DFT results

HfZrO4 in P-4m2, -1.6% uniaxial strain along [110] / GW (G0W0 from PBE) / calculated lowest direct bandgap 5.925 eV
SrPtAs in P63/mmc, -3.6% uniaxial strain along [1-100], other dimensions held / PET-OMat-S (machine-learned potential) / minimum optical phonon frequency ω_min at the Γ point (imaginary modes negative) 28.54 cm^-1
MoSeTe, sheet / HSEsol / calculated lowest direct bandgap 1.751 eV
Ga4Al3PAs6 in R3m, at 3 GPa / DFT-PBEsol / unit-cell parameter a 3.938 Å / unit-cell parameter c 67.49 Å / volumetric mass density 4.619 g/cm³ / average nearest-neighbour interatomic distance 2.403 Å / shortest P nearest-neighbour distance 2.342 Å / longest P bond length in the first coordination shell 2.384 Å
Ga2AlP3 in P3m1 / DFT-r2SCAN / hole effective mass (harmonic mean over directions) 0.260 m0
GeSSe in P63mc / PET-OMat-S+D3(BJ) (machine-learned potential) / enthalpy of formation -0.24 eV per atom
ZnO in P63/mmc / DFT-PBEsol (remark: doubtful: it includes the strain energy of another functional's geometry) / ΔE relative to the ZB phase 263.2 meV per atom
V3Sn in P63/mmc, on the lattice of Ti3Sn / DFT-PBE / calculated E_gap 0.00 eV [observed: unstrained V3Sn (Pm-3n): band gap 0 eV (a metal, no gap)]
HfZrNbSe6, two-dimensional crystal, +1.5% biaxial strain in its plane / DFT-PBE / WF 5.13 eV
In2GaAlSe6 in R3 / DFT-PBE / volume 24.1 Å³ per atom
CsCl-type HfPd / optB88-vdW / density of states within about 0.2 eV of the Fermi energy 0.949 states/eV per atom / mean Fermi speed 5.347 10⁵ m/s
RhGe in Pm-3m / DFT-r2SCAN / enthalpy of formation -0.25 eV per atom [observed: RhGe (Pnma): formation enthalpy -113.8 kJ/mol (direct synthesis calorimetry)]